Simulation summary

orthorhombic BLi5O4 [Pbca], (110) surface; r2SCAN; surface energy 0.84 J/m²
MnTi2GeO6 [P-31m]; r²SCAN+U; volume 12.5 Å³ per atom
monoclinic Cd2O7SrTe2 [C2], element: Cd; r²SCAN-L; change of ¹¹³Cd's mean shielding with volume 8.08 ppm per %; largest span of ¹¹³Cd's shielding 452 ppm
tetragonal Co3Ni4Pt [P4/mmm]; LDA; largest atomic moment 1.71 μB; magnetisation 1.07 T; size of the spin polarisation at Fermi level 74 %; lead of parallel spins over the best other order 59 meV per magnetic atom
orthorhombic InNb2SnV4 [Pmmn]; r2SCAN; volume 16.9 Å³ per atom
orthorhombic SbSeI (antimony selenoiodide) [Pnma]; r²SCAN+rVV10; computed band gap 1.62 eV; vs experimental value: band gap 1.7 eV (powder, diffuse reflectance)
LaCoSi [P4/nmm]; r2SCAN; formation energy -0.64 eV per atom
triclinic Fe4In5Mo6NaO32 [P1]; r²SCAN+U; volume 11.6 Å³ per atom
triclinic Fe2Re4O16(O2)·12H2O [P-1]; HSE06; computed band gap 2.88 eV
monoclinic MgSe4Y2 [C2/m]; r²SCAN+rVV10; formation energy -1.97 eV per atom
monoclinic N11Ti6V6 [C2/m]; r2SCAN; formation energy -1.57 eV per atom
monoclinic CF8Sn [Pc]; r2SCAN; formation energy -2.29 eV per atom
hexagonal Os3ZnZr2 [P63/mmc], (11-20) surface; r2SCAN; surface energy 2.26 J/m²
Pd5As3 [C2]; r²SCAN+rVV10; magnetic moment 0.00 μB per atom
ZrAs2O5 [P21/c]; r²SCAN+rVV10; formation energy -2.17 eV per atom
tetragonal Fe2O5Si [I41/amd]; r²SCAN+U; formation energy -2.18 eV per atom
monoclinic TaN2 (tantalum dinitride) [C2/m]; r2SCAN; computed band gap 0.61 eV
orthorhombic CoNiPd4Si3 [Amm2]; r2SCAN; density 8.68 g/cm³; energy above competing phases 91 meV/atom; cohesive energy 4.94 eV/atom; states at Fermi level 0.41 per eV per atom
monoclinic GeO4Ru [P21/c]; r2SCAN; bulk modulus 256 GPa
orthorhombic CuInO3 [Pnma]; HSE06; magnetic moment 0.00 μB per atom
monoclinic GeSTe [P21/c]; r²SCAN+rVV10; formation energy -0.22 eV per atom
rhombohedral MgN5SrYZr2 [R3m]; r2SCAN; magnetic moment 0.00 μB per atom
orthorhombic Au2BaGeS4 [Pban], start: r²SCAN; derived from DFT (r²SCAN); band gap of the r2SCAN run from which G0W0 starts 1.88 eV
Li2TcI6 [P-31m]; r2SCAN; bulk modulus 20 GPa